First-principles data

[PET-OMat-S (machine-learned potential)] trigonal tellurium (remark: doubtful: it relaxed to a cell whose proportions differ from the given one's by over 8%): C44 = 22.73 GPa, polycrystalline Poisson's ratio ν (Hill average) = 0.295, longitudinal acoustic velocity (polycrystalline average) = 2.567 km/s, speed of sound (shear waves, polycrystal) = 1.385 km/s, elastic Debye temperature θD = 140.5 K [observed: C44 = 31.8 GPa (single crystal), Poisson's ratio = 0.33 (hexagonal), longitudinal speed of sound = 2610 m/s, transverse speed of sound = 1.41 km/s (polycrystal, 98% dense, ultrasonic pulse-echo), Debye temperature = 152 K (compiled low-temperature limit)]
[LDA] magnesium orthosilicate [Fd-3m, No. 227], uniaxial [110] strain of -1.6%: electron effective mass = 0.40 mₑ
[MACE-MPA-0 (machine-learned potential)] BiSbAs2O10 [P-1, No. 2] (remark: without LO-TO splitting): highest optical phonon frequency at Γ = 823 cm^-1
[rev-vdW-DF2] Sn4Si4C5Ge3 [P3m1, No. 156], at 6 GPa: calculated band gap = 0.00 eV
[PET-OMat-S (machine-learned potential)] SnAuAgLi [F-43m, No. 216]: C11 = 68.29 GPa, C12 = 74.72 GPa, C44 = 40.14 GPa
[SevenNet-0 (machine-learned potential)] CuPdCo [P-3m1, No. 164], (0001) biaxial strain, ε = -0.75%: strain energy = 1.441 meV/atom, mean biaxial stress (tension positive) = -2.437 GPa
[revTPSS] NbWAl10 [P312], +0.75% biaxial strain in the (0001) plane (remark: doubtful): DOS within ~0.4 eV of EF = 0.311 states/eV per atom
[PBEsol] GaAlAs2 [Cm]: heat of formation = -0.36 eV per atom
[PBE] wurtzite CdS [P63mc], -0.8% biaxial strain in the (0001) plane (remark: doubtful): static relative permittivity = 9.9 [observed: unstrained CdS (hexagonal, P63mc): static permittivity = 10 (at 1 MHz)]
[PBE] rock-salt sodium bromide [Fm-3m, No. 225], at 8 GPa (remark: without LO-TO splitting): highest optical phonon frequency at Γ = 209 cm^-1 [observed: NaBr (Fm-3m): highest zone-centre phonon = 135 cm⁻¹ (film, far-infrared transmission)]
[PBE] LaHg2 [P6/mmm], -3% biaxial strain in the (0001) plane: average volume per atom = 26.5 Å³/atom [observed: unstrained LaHg2 (P6/mmm): volume = 25.83 Å³/atom (diffraction)]
[PBEsol] bismuthyl bromide [Pnma, No. 62], (001) biaxial strain, ε = +1.5%: min. optical phonon freq. at Γ (imag. as negative) = 35.08 cm^-1, ε∞ (isotropic average) = 6.629, n_avg (long-wavelength limit, mean over directions) = 2.575 [observed: BiOBr (layered BiOBr, P4/nmm): refractive index = 2.2 (nanostructure, at 1550 nm, in the basal plane, spectral ellipsometry)]
[PBE] Cr2PI [Pmn21]: maximum first-shell bond length around chromium = 2.461 Å
[optB88-vdW] WSeTe [P63mc], +2% uniaxial strain along [11-20] (remark: without LO-TO splitting): highest optical phonon frequency at Γ = 266 cm^-1
[MACE-MPA-0 (machine-learned potential)] SnZrSrBaO6 [Pmmm, No. 47]: average volume per atom = 14.7 Å³/atom
[PBEsol] sodium iron trifluoride [Cmcm, No. 63], magnetic moments reversed on every other (001) plane: largest local magnetic moment (spin contribution) = 3.379 μ_B, energy relative to the ferromagnetically initialized state = -19.54 meV per Fe atom [observed: NaFeF3 (Pnma): ordered moment = 4.25 μB (for Fe, at 2 K, by neutron diffraction, on a powder)]